First-principles data

r2SCAN predicts that CoUAs<sub>2</sub> (P4/nmm) (remark: the magnetic order is undecided) has a net magnetic moment μ of 0.14 μ_B/atom. When CoUAs2 (P4/nmm) is measured, the saturation moment per atom is 0.45 μB.

r2SCAN predicts that V<sub>3</sub>SbH<sub>4</sub> (P4/mmm) has a net magnetic moment μ of 0.39 μ_B/atom.

PBE gives Ta3Ir2Be7 (R-3m) a net magnetic moment μ of 0.00 μ_B/atom.

r2SCAN+U predicts that CoGeO<sub>3</sub> (Cmmm) has a net magnetic moment μ of 0.40 μ_B/atom.

r2SCAN gives Pt<sub>2</sub>Y<sub>3</sub> (P4/mbm) a net magnetic moment μ of 0.00 μ_B/atom.

HSEsol predicts that chalcopyrite CaGeN<sub>2</sub> has a net magnetic moment μ of 0.00 μ_B/atom.

r2SCAN predicts that Sr<sub>4</sub>BaNa<sub>12</sub> (P-6m2) has a net magnetic moment μ of 0.00 μ_B/atom.

r2SCAN+rVV10 gives alpha-GeTe a net magnetic moment μ of 0.00 μ_B/atom.